GGA-PBEsol predicts that KTaO3 (R-3) has a volume of 15.1 Å^3/atom. When KTaO3 (Pm-3m) is measured, the volume is 12.69 Å³/atom (298 K, diffraction). PET-OMAD-S (machine-learned potential) gives Ga₅N₂As₂Sb (#160) a volume of 18.8 Å^3/atom. GGA-PBEsol gives CaAlNbIr2 (I-4m2) a volume of 18.9 Å^3/atom. LDA gives cesium hexachloroniobate(V) (#148) (at 8 GPa) a volume of 21.0 Å^3/atom. PET-OMat-S (machine-learned potential) gives the hafnium oxide Hf₂O (#58) a volume of 15.3 Å^3/atom. GGA-PBEsol gives the Ru-Pt compound RuPt (#123) a volume of 14.1 Å^3/atom. PET-OMat-S (machine-learned potential) predicts that LaGeN₂F (#63) has a volume of 16.3 Å^3/atom. PET-OMAD-S (machine-learned potential) gives the scandium indium gallium nitride Sc₃In₃GaN₇ (#160) a volume of 11.5 Å^3/atom. PET-OMat-S (machine-learned potential) gives cubic perovskite cesium tantalate a volume of 14.2 Å^3/atom. LDA predicts that the Rh-Cu-Sn compound Rh₂CuSn (#123) has a volume of 14.2 Å^3/atom. Measurements on Rh2CuSn (Fm-3m) find a volume of 14.51 Å³/atom (diffraction). r²SCAN gives the V-Mo-Ir compound V₂MoIr (#123) a volume of 13.9 Å^3/atom. GGA-PBEsol gives Mg₃Hf₂TiIr₃Al₃ (#44) a volume of 15.7 Å^3/atom. r²SCAN gives the cesium rubidium mercury oxide CsRbHgO₂ (#107) a volume of 26.7 Å^3/atom. N12 predicts that SrO (P63/mmc) (started as wurtzite) has a volume of 19.9 Å^3/atom. Experiment gives SrO (Fm-3m) a volume of 17.18 Å³/atom (diffraction). r²SCAN gives the Au-Ag-In compound Au₄AgIn (#12) (+0.8% uniaxial strain along [001]) a volume of 18.1 Å^3/atom. r²SCAN+SOC gives the lithium thorium lead selenide Li₂ThPbSe₄ (#10) a volume of 25.5 Å^3/atom. r²SCAN+SOC gives TiSb₂Rh₉ (#164) a volume of 14.7 Å^3/atom. HSE gives YInSTe (#160) a volume of 30.8 Å^3/atom. HSE12s predicts that Hf₂CSn MAX phase has a volume of 17.3 Å^3/atom. LDA gives Na2PdO3 (C2/m) a volume of 10.6 Å^3/atom. rVV10 gives the tantalum selenide Ta₂Se (#129) a volume of 19.8 Å^3/atom. In experiments on it, the volume is 18.67 Å³/atom (diffraction). r²SCAN gives the La-Ni-Cu compound LaNi₃Cu₂ (#191) (+2.4% biaxial strain in the (0001) plane) a volume of 14.9 Å^3/atom. PET-MAD-S 1.6 (machine-learned potential) gives wurtzite-derived Mg₂PN₃ (+2% biaxial strain in the (100) plane) a volume of 11.1 Å^3/atom. Experiment gives unstrained Mg2PN3 (Cmc21) a volume of 10.87 Å³/atom (diffraction). HISS gives the Ca-Eu-Sn compound Ca₃EuSn₈ (#164) a volume of 30.9 Å^3/atom.